Computed values

GGA-PBEsol predicts that VPd3Ni2SiGe2 (space group Pm) (-2.4% biaxial strain in the (001) plane) has a mean atomic volume of 13 A^3/atom.
GGA-PBE gives Cd4S3Se (space group P3m1) (at 2 GPa) a unit cell dimension a of 4.190 Å, a c lattice constant of 13.67 Å, a density of 4.994 g cm⁻³, a mean nearest-neighbour distance of 2.551 Å, a minimum first-shell distance around S of 2.536 Å and a longest center-to-vertex distance in the S coordination polyhedron of 2.548 Å.
r2SCAN+rVV10 gives PdHfS4 (space group #10) an effective mass of electrons of 0.44 m₀.
rigid-ion Morse (force field) predicts that SnZn2SiO6 (space group #146) has a second-order elastic constant C44 of 41.49 GPa, a Hill-averaged Poisson ratio of 0.313, a polycrystalline longitudinal elastic wave velocity vl of 6.379 km/s, a transverse sound velocity vt of the polycrystalline aggregate of 3.326 km/s and a Debye temperature ΘD from the average sound velocity of 512.1 K.
PBE+D3(BJ) predicts that Sc2TeSe (space group #156) (uniaxial [1-100] strain of -2.25%) has a unit cell dimension a of 3.784 Å, a c lattice constant of 22.53 Å, a density of 5.215 g cm⁻³, a mean nearest-neighbour distance of 2.755 Å, a minimum first-shell distance around Te of 2.787 Å and a longest center-to-vertex distance in the Te coordination polyhedron of 2.914 Å.
HSE06@PBE predicts that GeSiAs2O (space group #9) (remark: doubtful: the step to a band edge, which was taken from another method's bands, may not hold here) has a calculated band-gap energy of 1.3 eV.
PBE+D3(BJ) predicts that AuScSSe (space group Pmm2) has a mean atomic volume of 20 A^3/atom.
GGA-PBEsol gives Si3GeO8 (space group #148) (+3% equibiaxial strain in (0001), other strain components zero) a mean nearest-neighbour distance of 1.842 Å, a minimum first-shell distance around Si of 1.807 Å and a longest center-to-vertex distance in the Si coordination polyhedron of 1.923 Å.
PBE+D3(BJ) gives Al3P2As (space group #156) a calculated minimum vertical band gap of 2.409 eV.
GGA-PBE gives ZnMn3N (space group #221) (biaxially strained by -1% in the (001) plane) a density of states within about 0.2 eV of the Fermi energy of 0.762 states/eV per atom, a spin polarization ratio near the Fermi energy of -16.72 % and a maximum spin magnetic moment on a single atom of 1.348 μB. When unstrained ZnMn3N (cubic, Pm-3m) is measured, the ordered moment is 0.617 μB (for Mn, 4.2 K, Mn I site).
GGA-PBE predicts that InYN2 (space group #129) (+1.5% equibiaxial strain in (001), other strain components zero) (remark: doubtful) has a static dielectric constant of 181.
GGA-PBE predicts that VO (space group I4/mmm) (+3.6% shear strain between [110] and [001]) has a mean nearest-neighbour distance of 2.136 Å, a minimum first-shell distance around V of 2.136 Å and a longest center-to-vertex distance in the V coordination polyhedron of 2.146 Å.
revTPSS gives B2 CoFe (space group Pm-3m) a density of states within about 0.2 eV of the Fermi energy of 0.624 states/eV per atom, a spin polarization ratio near the Fermi energy of -53.55 % and a maximum spin magnetic moment on a single atom of 2.768 μB. Experiment gives CoFe (Pm-3m) an ordered moment of 3 μB (CuZn type, for Fe, ordered state).
PBE+D3(BJ) predicts that GeSSe (space group #156) (remark: without LO-TO splitting) has a highest Γ-point phonon frequency of 378 cm^-1.
GGA-PBEsol predicts that BiK3 (space group #225) (pressurized to 2 GPa) has a calculated minimum vertical band gap of 0.730 eV.
GGA-PBEsol predicts that alpha-cristobalite-like CO2 has a mean atomic volume of 8 A^3/atom. Experimentally, CO2 (Pa-3) has a volume of 14.82 Å³/atom (150 K, diffraction).
PBEsol+D3 predicts that SnSiC2 (space group R3m) has an effective mass of electrons of 0.30 m₀.
BLYP gives NbN (space group P63mc) (at 9 GPa) a calculated band-gap energy of 0.0 eV. In experiments on NbN (Fm-3m) at ambient pressure, the band gap is 0 eV (a metal, no gap).
optB88-vdW gives MgZn5O6 (space group P31m) (-2.25% biaxial strain in the (0001) plane, other dimensions held) a calculated band-gap energy of 1.2 eV.
GGA-PBE predicts that Zr4C3N (space group #166) (biaxially strained by +0.8% in the (10-10) plane) has a unit cell dimension a of 3.313 Å, a c lattice constant of 32.68 Å, a density of 6.616 g cm⁻³, a mean nearest-neighbour distance of 2.320 Å, a minimum first-shell distance around Zr of 2.297 Å and a longest center-to-vertex distance in the Zr coordination polyhedron of 2.399 Å.
GGA-PBEsol gives Al2BiTiO6 (space group #146) a maximum spin magnetic moment on a single atom of 0.810 μB.
r²SCAN predicts that MnCdS2 (space group #8) has a total magnetic moment per atom of 0.0 μB/atom.
HSEsol gives AlGaCu2O4 (space group #164) a calculated band-gap energy of 2.8 eV. In the lab, CuAl0.5Ga0.5O2 (alloy, R-3m) shows a band gap of 2.84 eV (optical absorption).
DFT-LDA gives MoAg (space group R-3m) a formation energy per atom of 0.5 eV/atom.
GGA-PBEsol gives TiZr2HfN2 (space group #38) a formation energy per atom of -1.4 eV/atom.
HSE06@PBE predicts that a nanosheet of Mo3S4Se2 (biaxial strain ε∥ = -1%) (remark: doubtful) has an E_vac − E_VBM of 6.1 eV.
GGA-PBEsol predicts that BiInAu3 (space group #10) (biaxially strained by -1% in the (001) plane) has a unit cell dimension a of 5.955 Å, a cell parameter along the b axis of 4.714 Å, a c lattice constant of 7.905 Å, a density of 13.69 g cm⁻³, a mean nearest-neighbour distance of 2.784 Å and a minimum first-shell distance around Au of 2.725 Å.
r²SCAN predicts that Ni3Fe3Si2 (space group #47) (biaxially strained by +2% in the (100) plane) has a density of states within about 0.2 eV of the Fermi energy of 0.613 states/eV per atom, a spin polarization ratio near the Fermi energy of -23.87 % and a maximum spin magnetic moment on a single atom of 2.576 μB.
MACE-MPA-0 (machine-learned potential) predicts that TaWSi2 (space group #26) has a mean atomic volume of 15 A^3/atom.
r2SCAN+rVV10 predicts that Ge3Si13 (space group #6) (biaxially strained by +1.5% in the (001) plane) has a calculated minimum vertical band gap of 0.753 eV.
GGA-PBE predicts that HfSnO4 (space group Cmmm) (+1% biaxial strain in the (001) plane) has an elastic strain energy of 2.316 meV/atom and an avg. in-plane stress (+ = tension) of 3.160 GPa.
GGA-PBE predicts that Mo2Ti2CN3 (space group #156) has a unit cell dimension a of 2.889 Å, a c lattice constant of 11.17 Å, a density of 7.026 g cm⁻³, a mean nearest-neighbour distance of 2.160 Å, a minimum first-shell distance around N of 2.142 Å and a longest center-to-vertex distance in the N coordination polyhedron of 2.215 Å.